Computed values

Compound & Case & Method & Remark & Top optical phonon [cm-1] & measured \\
\hline
Ga-I & +2% uniaxial strain along [010], other dimensions held & GGA-PBEsol & without LO-TO splitting & 232 & unstrained Ga (Cmce): highest zone-centre phonon 246 cm⁻¹ (Raman scattering) \\